1. ordered Cd$_{0.2}$Hg$_{0.6}$Zn$_{0.2}$Te (space group R3m, rhombohedral): PBE0 calculated smallest direct gap 0.976 eV
2. Tl$_2$ZrCl$_4$IBr (space group Cm, monoclinic), +4.5% equibiaxial strain in (001): GGA-PBEsol (remark: without LO-TO splitting) highest optical phonon frequency at Γ 298 cm-1
3. ordered Sn$_{0.4}$Si$_{0.6}$ (space group Cm, monoclinic): GFN1-xTB (tight binding) volume 24.6 Å3/atom
4. K5AuIBr3 (space group Cm): HSE (remark: doubtful: it includes the strain energy of another functional's geometry) ΔH$_{mix}$ relative to K$_5$AuI$_4$ (C2/m) and K$_5$AuBr$_4$ (C2/m) 3.832 meV/atom
5. NaBeP (space group P6$_3$/mmc, hexagonal): PET-OMat-S+D3(BJ) (machine-learned potential) formation energy -0.47 eV/atom
6. cubic BN, [110], [001] shear strain component = +2.25%: HSE calculated smallest direct gap 10.11 eV [experimental value: BN (hexagonal (layered), P63/mmc): smallest direct gap 6.42 eV (film, 300 K, photocurrent excitation spectroscopy)]
7. Ga2SiTe (space group I-42d), +1% uniaxial strain along [001]: PET-OMAD-S (machine-learned potential) volume 25.5 Å3/atom
8. CaMgSi (space group F-43m): GGA-PBEsol (remark: doubtful) static relative permittivity 17.4
9. L1₂-ordered Pt$_3$Ag, -0.8% axial strain in the [001] direction: EAM (force field) (remark: without LO-TO splitting) highest optical phonon frequency at Γ 189 cm-1
10. In$_6$AlP$_6$Sb (space group R3m, rhombohedral): GFN1-xTB (tight binding) volume 26.5 Å3/atom
11. NaSrAt$_3$ (space group P6$_3$/mmc, hexagonal), under 3 GPa pressure: PET-MAD-S 1.6 (machine-learned potential) volume 43.0 Å3/atom
12. LaY$_2$In (space group P4/mmm, tetragonal): PBEsol+SOC calculated E$_{gap}$ 0.00 eV
13. CuGaSTe (space group I212121): LDA formation energy -0.36 eV/atom
14. Ca$_3$Sb$_2$S$_4$Te$_2$ (space group R-3m, rhombohedral), +1.5% equibiaxial strain in (0001): rVV10 calculated smallest direct gap 0.841 eV
15. Zr$_2$SiN (space group R-3m, rhombohedral), lattice parameters set to Zr$_2$AlN values: GGA-PBEsol density of electronic states g(E) within roughly 0.2 eV on either side of the Fermi level 0.452 states/eV per atom, mean Fermi velocity ⟨v$_F$⟩ 5.817 10⁵ m/s
16. SnGe3Te4 (space group P3m1): rVV10 cell parameter a 8.241 Å, lattice constant c 4.539 Å, ρ 5.269 g cm⁻³, mean nearest-neighbour distance 2.843 Å
17. K2TiNbO6 (space group Fm-3m): MACE-MPA-0 (machine-learned potential) arithmetic mean of the Voigt and Reuss shear moduli 85.74 GPa, Young's modulus E in the Hill approximation 216.9 GPa, elastic constant C$_{11}$ 299.8 GPa, elastic constant C$_{12}$ 80.85 GPa, elastic constant C$_{44}$ 72.77 GPa, Hill-averaged Poisson ratio 0.265
18. ordered BeCdS$_{0.5}$Te$_{1.5}$ (space group Pmm2, orthorhombic): GLLB-SC m$_e$* 0.18 m0
19. LuSi (space group Cmcm, orthorhombic): HSE volume 20.1 Å3/atom
20. Mn$_2$FeCoAl$_8$ (space group I4/mmm, tetragonal): HISS density of electronic states g(E) within roughly 0.4 eV on either side of the Fermi level 0.145 states/eV per atom, spin polarisation in the vicinity of the Fermi level -48.12 %, largest local spin magnetic moment μ$_{spin}$ 1.597 μ_B
21. Cu$_2$HgGeS$_2$Te$_2$ (space group C2, monoclinic), +2% equibiaxial strain in (010): GGA-PBEsol E(ε) − E(0) 3.761 meV/atom, half-trace of the in-plane stress tensor (compression negative) 1.274 GPa
22. ZnGeP$_2$ (space group Pna2$_1$, orthorhombic): GGA-PBEsol lowest ω$_{opt}$(Γ) (< 0 if imaginary) 71.79 cm-1
23. Ta$_4$GaSiN$_2$ (space group P-6m2, hexagonal): r²SCAN (remark: doubtful) ab-plane electron-phonon resistivity at room temperature 66.51 μΩ·cm, phonon-limited resistivity along the c axis at room temperature 299.0 μΩ·cm, dimensionless electron–phonon coupling λ$_{el}$-ph 1.205, conduction-electron mean free path at room temperature 1.826 nm
24. cubic GaN, [110], [001] shear strain component = +3.6%: WC calculated E$_{gap}$ 1.45 eV [experimental value: unstrained GaN (sphalerite, F-43m): band gap 3.27 eV]
25. Hg$_3$Be$_5$S$_5$Se$_3$ (space group P3m1, trigonal): PET-MAD-S 1.6 (machine-learned potential) formation energy -0.65 eV/atom
26. CsVSSe2 (space group P-1): WC density of electronic states g(E) within roughly 0.4 eV on either side of the Fermi level 0.340 states/eV per atom, spin polarisation in the vicinity of the Fermi level 4.51 %, largest local spin magnetic moment μ$_{spin}$ 0.783 μ_B
27. Mg2Pt6C (space group Fm-3m): GGA-PBEsol density of electronic states g(E) within roughly 0.2 eV on either side of the Fermi level 0.141 states/eV per atom, arithmetic mean of the Voigt and Reuss shear moduli 77.35 GPa, Young's modulus E in the Hill approximation 207.5 GPa, elastic constant C$_{11}$ 306.3 GPa, elastic constant C$_{12}$ 174.1 GPa, elastic constant C$_{44}$ 85.89 GPa
28. rock-salt PbSe (space group Fm-3m), +1.2% biaxial strain in the (110) plane: vdW-DF2 volume 33.4 Å3/atom [experimental value: unstrained PbSe (Fm-3m): volume 28.67 Å³/atom (298 K, diffraction)]
29. PdCu$_4$Sb (space group F-43m, cubic): MACE-MPA-0 (machine-learned potential) arithmetic mean of the Voigt and Reuss shear moduli 32.35 GPa, Young's modulus E in the Hill approximation 88.36 GPa, elastic constant C$_{11}$ 146.7 GPa, elastic constant C$_{12}$ 90.99 GPa, elastic constant C$_{44}$ 35.75 GPa, Hill-averaged Poisson ratio 0.366
30. ordered MgCd$_{1.5}$Zn$_{0.5}$Sc (space group P-4m2, tetragonal): rev-vdW-DF2 formation energy -0.29 eV/atom
31. Hf$_2$Zr$_4$Ni$_3$Ru$_3$ (space group I4/mmm, tetragonal): HSE volume 16.7 Å3/atom
32. VMoSi$_3$Ge (space group Cm, monoclinic): PET-OMat-S (machine-learned potential) bulk modulus K 172 GPa